Task: estimate the DFT-r2SCAN result for RuCo4 in C2/m.
Answer: magnetization M 1.63 μB/atom

Task: estimate the DFT-r2SCAN result for MnCo2Ni in P3m1.
Answer: magnetization M 1.86 μB/atom

Task: estimate the RPBE result for NiVPt in P4/nmm (m/n superlattice, m = 1, n = 1).
Answer: magnetization M 0.28 μB/atom

Task: estimate the DFT-PBEsol result for a 2D sheet of vanadium(IV) sulfide (VS2).
Answer: magnetization M 0.07 μB/atom

Q: What does DFT-PBE give for FePtPdNi in Pmmm?
A: The magnetization M is 1.18 μB/atom.

Task: estimate the DFT-PBE result for Fe4CoCuNi2 in P4/mmm (m/n superlattice, m = 2, n = 2).
Answer: magnetization M 1.66 μB/atom

Task: estimate the DFT-PBE result for Sr2MnWO6 in Fm-3m.
Answer: magnetization M 0.33 μB/atom

Task: estimate the rVV10 result for TiGaAl2Sb4 in P-4m2.
Answer: magnetization M 0.12 μB/atom

Q: What does rSCAN give for a 2D sheet of CrPI (bilayer, one layer rotated by 180°, P directly above Cr)?
A: The magnetization M is 0.67 μB/atom.

Task: estimate the LAK result for FeCoPdNi in Pmmm.
Answer: magnetization M 1.48 μB/atom
Experiment gives Fe0.25Co0.25Ni0.25Pd0.25 (alloy, Fm-3m) a saturation moment per atom of 1.458 μB (50 K, isothermal magnetization curve).

Task: estimate the PBE+D3(BJ) result for a 2D sheet of MnBi2Te4 (parallel bilayer, Te-on-Bi stacking).
Answer: magnetization M 0.71 μB/atom

Task: estimate the DFT (LDA) result for FeCoPt4Ni2 in Pmmm (m/n superlattice, m = 2, n = 2).
Answer: magnetization M 0.83 μB/atom

Q: What does DFT-PBE give for Mn6AgZnCN in P4mm (m/n superlattice, m = 1, n = 1)?
A: The magnetization M is 1.08 μB/atom.

Q: What does DFT-PBEsol give for L10 NiPd in P4/mmm (m/n superlattice, m = 1, n = 1)?
A: The magnetization M is 0.54 μB/atom.

Q: What does DFT-HSE06 give for Bi2AlRuO6 in R3 (m/n superlattice, m = 1, n = 1)?
A: The magnetization M is 0.10 μB/atom.

Q: What does DFT (LDA) give for MoVTe2Se2 in P3m1?
A: The magnetization M is 0.11 μB/atom.

Task: estimate the DFT-PBEsol result for Hf2Zr2NbVN6 in P3m1 (m/n superlattice, m = 1, n = 1) (remark: not the ground state).
Answer: magnetization M 0.01 μB/atom

Q: What does DFT-PBE give for Cu2Co2N in P4/mmm?
A: The magnetization M is 0.58 μB/atom.

Task: estimate the DFT-PBE result for FeCoNi in Pmc21 (m/n superlattice, m = 2, n = 2).
Answer: magnetization M 1.58 μB/atom
Experiment gives Fe0.3333Co0.3333Ni0.3333 (alloy, Fm-3m) a saturation moment per atom of 1.7 μB (5 K, SQUID magnetometry).

Q: What does WC give for CoIr in P-3m1 (m/n superlattice, m = 2, n = 2)?
A: The magnetization M is 0.80 μB/atom.

Q: What does rSCAN give for Fe4MnPtPd2 in Pmmm (1 + 1 superlattice)?
A: The magnetization M is 2.10 μB/atom.

Task: estimate the DFT-PBEsol result for CsVBr3 in P63/mmc (remark: not the ground state).
Answer: magnetization M 0.60 μB/atom

Q: What does DFT (LDA) give for a 2D sheet of CrPCl (bilayer, one layer rotated by 180°, P directly above Cl)?
A: The magnetization M is 0.67 μB/atom.

Q: What does DFT-PBE give for Ti2Mo2CN3 in P3m1 (remark: doubtful)?
A: The magnetization M is 0.14 μB/atom.